Calculated properties

## Ru3Pt2Ag (space group Cm, No. 8)
PET-OMat-S (machine-learned potential) results
atomic volume: 15.0 Å³ per atom

## Hf2Ni4ZnAl (space group P-3m1, No. 164)
r2SCAN+rVV10 results
atomic volume: 14.0 Å³ per atom

## K2CuIrH6 (space group P-3m1, No. 164)
r2SCAN+D3(BJ) results
atomic volume: 13.3 Å³ per atom

## HfVMnSi2 (space group C2/m, No. 12)
HSE06 hybrid DFT results
remark: doubtful
atomic volume: 15.1 Å³ per atom

## Ag2Cu3 (space group P4/mmm)
MACE-MPA-0 (machine-learned potential) results
atomic volume: 14.5 Å³ per atom

## CsLiTiF6 (space group P312, No. 149)
PET-MAD-S 1.6 (machine-learned potential) results
atomic volume: 17.1 Å³ per atom
experiment: CsLiTiF6 (Pbcn): volume 15.73 Å³/atom (295 K, diffraction)

## Sn2PbSi3C4Ge2 (space group P1, No. 1)
r2SCAN meta-GGA results
atomic volume: 16.9 Å³ per atom

## B2PSb (space group R3m, No. 160)
PET-OMat-S (machine-learned potential) results
atomic volume: 15.0 Å³ per atom

## MnPdPt4 (space group C2/m, No. 12)
r2SCAN+rVV10 results
remark: not the ground state
atomic volume: 14.9 Å³ per atom

## Y3PdCu2 (space group P4/mmm, No. 123)
PET-OMat-S (machine-learned potential) results
atomic volume: 21.2 Å³ per atom

## Zr6PdTe2 (space group P-62m, No. 189)
r2SCAN meta-GGA results
atomic volume: 21.9 Å³ per atom

## rock-salt NbC
DFT (PBEsol) results
atomic volume: 11.0 Å³ per atom
experiment: volume 11.16 Å³/atom (diffraction)

## LaYGa2 (space group I4/mmm, No. 139)
r2SCAN meta-GGA results
atomic volume: 24.8 Å³ per atom

## antiperovskite InCo3N
MACE-MPA-0 (machine-learned potential) results
atomic volume: 11.3 Å³ per atom

## Ca2Mg3Ag (space group P6_3/mmc, No. 194)
DFT (PBEsol) results
atomic volume: 25.3 Å³ per atom

## GaAl2As3 (space group Pmn2_1, No. 31)
DFT (PBEsol) results
atomic volume: 23.0 Å³ per atom